{"formula": "GeSn2SiO8", "sg": "P2/m", "xc": "rigid-ion Morse (force field)", "bulk elastic modulus [GPa]": 253}
{"formula": "TiNiSi4", "sg": "R-3m", "case": "neutral v_Si center (10-fold site), supercell size: 24 atoms", "xc": "PBEsol", "D(E) averaged from about 0.4 eV below to about 0.4 eV above EF [states/eV per atom]": 0.353}
{"formula": "GaAl5As6(100) surface", "sg": "C2/m", "case": "13.4-Å-thick slab", "xc": "SevenNet-0 (machine-learned potential)", "specific surface energy [J/m2]": 0.2}
{"formula": "TaMn2Al(110) surface", "sg": "Fm-3m", "case": "6.3-Å-thick slab", "xc": "PBEsol", "total magnetic moment per atom [μ_B/atom]": 0.8}
{"formula": "H4PF", "sg": "P63mc", "xc": "PBE+D3(BJ)", "average volume per atom [Å³/atom]": 23}
{"formula": "Al5P2As3", "sg": "R3m", "xc": "MACE-MPA-0+D3(BJ) (machine-learned potential)", "ΔHf [eV/atom]": -0.5}
{"formula": "ScVS2Se2", "sg": "P3m1", "xc": "PBE+D3(BJ)", "D(E) averaged from about 0.4 eV below to about 0.4 eV above EF [states/eV per atom]": 0.462, "spin polarisation near the Fermi level [%]": -8.27, "highest spin magnetic moment among all atomic sites [μB]": 0.778}
{"formula": "SiGeO4", "sg": "C2221", "xc": "r²SCAN", "average volume per atom [Å³/atom]": 14}
{"formula": "Pt3NiAl4", "sg": "R3", "case": "neutral v_Al center (next to 6 Al, 2 Ni and 5 Pt), in-plane biaxial strain of -0.5%, (0001) orientation (pseudocubic {111}), 32-atom simulation cell", "xc": "r²SCAN", "remark": "doubtful", "D(E) averaged from about 0.4 eV below to about 0.4 eV above EF [states/eV per atom]": 0.357}
{"formula": "Rb2PbCl6", "sg": "Fm-3m", "xc": "mBJ", "theoretical widest gap in the density of states around EF [eV]": 4.767, "theoretical E_gap (HOMO-LUMO) [eV]": 2.122}
{"formula": "copper", "sg": "Fm-3m", "xc": "MEAM (force field)", "isotropic aggregate VP [km/s]": 4.856, "aggregate shear-wave velocity VS [km/s]": 2.400, "θD from elastic constants [K]": 352.3, "experiment": "longitudinal speed of sound 4759 m/s (annealed), transverse speed of sound 2.33 km/s (polycrystal), Debye temperature 343 K (low-temperature value)"}
{"formula": "Al2In3GaSe6", "case": "sheet", "xc": "PBEsol", "remark": "doubtful", "CBM depth below vacuum [eV]": 4.0}
{"formula": "HfTiO4", "sg": "P21/m", "xc": "HSE06", "theoretical widest gap in the density of states around EF [eV]": 4.452, "theoretical E_gap (HOMO-LUMO) [eV]": 4.452, "experiment": "HfTiO4 (orthorhombic, Pbcn): optical gap 3.42 eV (film, as deposited, indirect allowed transition, XPS Hf:Ti 0.48:0.52, optical absorption)"}
{"formula": "elpasolite dipotassium sodium hexafluoroaluminate(110) surface", "case": "5.7-Å-thick slab", "xc": "HSE06@PBE", "CBM depth below vacuum [eV]": 1.7}
{"formula": "Mg4ZnO5", "sg": "Immm", "xc": "LDA", "remark": "doubtful", "mh* (harmonic average over directions) [m0]": 2.181}
{"formula": "Na6Cl5Br", "sg": "P2/m", "case": "neutral v_Na center (site 3 of 4), 24-atom simulation cell, with respect to the elemental phases", "xc": "PBE", "E_form [eV]": 4.6}
{"formula": "Hf2CO", "sg": "R-3m", "case": "Ti_Hf center, 1 of 14 replaced", "xc": "r²SCAN", "substitution energy E_sub [eV]": -0.1}
{"formula": "ferrous sulfide", "sg": "P4/nmm", "xc": "MACE-MPA-0 (machine-learned potential)", "remark": "doubtful: it includes the strain energy of another functional's geometry", "ΔHf [eV/atom]": -0.5, "experiment": "FeS (α, iron-rich pyrrhotite): formation enthalpy -100 kJ/mol, or -0.5182 eV/atom"}
{"formula": "Ti3Co3SiGe2", "sg": "P-6", "xc": "MACE-MPA-0 (machine-learned potential)", "θD from elastic constants [K]": 457.4}
{"formula": "NbWS3Te", "sg": "P3m1", "xc": "LDA", "remark": "doubtful", "D(E) averaged from about 0.4 eV below to about 0.4 eV above EF [states/eV per atom]": 0.480}
{"formula": "Y2GaSn2As(010) surface", "sg": "Amm2", "case": "6.6-Å-thick slab", "xc": "PBE", "average nearest-neighbor distance [angstrom]": 3.023, "film thickness (nucleus to nucleus) [angstrom]": 4.758, "minimum interatomic distance [angstrom]": 2.959}
{"formula": "Tl3VSe2S2", "sg": "Fmm2", "xc": "TPSS", "remark": "doubtful: it includes the strain energy of another functional's geometry", "ΔH_mix relative to Tl3VSe4 (I-43m) and Tl3VS4 (I-43m) [meV per atom]": -0.758}
{"formula": "Cd3ZnSe4", "sg": "P-43m", "xc": "SevenNet-0 (machine-learned potential)", "average volume per atom [Å³/atom]": 28}
{"formula": "fluorite-type PtGa2", "sg": "Fm-3m", "case": "neutral Pt_i center, supercell size: 24 atoms", "xc": "r²SCAN", "D(E) averaged from about 0.4 eV below to about 0.4 eV above EF [states/eV per atom]": 0.362}
{"formula": "indium monotelluride-II(001) surface", "case": "15.7-Å-thick slab", "xc": "r2SCAN+SOC", "WF [eV]": 4.4}
{"formula": "VMo2GeSi5(010) surface", "sg": "Cm", "case": "9.0-Å-thick slab", "xc": "PBEsol", "theoretical bandgap [eV]": 0.0}
{"formula": "SnMgO2", "sg": "P4/nmm", "case": "(100) surface, 6.2 Å film", "xc": "PBE+D3", "remark": "doubtful: it includes the strain energy of another functional's geometry", "specific surface energy [J/m2]": 1.0}
{"formula": "MgCdSeS", "sg": "Cm", "xc": "PBEsol", "mean bond length at the S site for 4-fold coordination [angstrom]": 2.503, "mean bond length at the Se site for 4-fold coordination [angstrom]": 2.588}
{"formula": "ZrSn2S4Se2", "sg": "Cm", "xc": "PET-OMat-S+D3(BJ) (machine-learned potential)", "average volume per atom [Å³/atom]": 23}
{"formula": "Nb2CS2", "sg": "R-3m", "case": "ultrathin sheet, 2L", "xc": "optB88-vdW", "remark": "doubtful", "WF [eV]": 5.9}
{"formula": "NiZnAs2Te2(100) surface", "sg": "Pmn2_1", "case": "8.7-Å-thick slab", "xc": "PET-OMat-S (machine-learned potential)", "specific surface energy [J/m2]": 0.1}
{"formula": "MgZnSe2(11-20) surface", "sg": "P3m1", "case": "4.1-Å-thick slab", "xc": "PBE+D3(BJ)", "ionization energy [eV]": 6.3}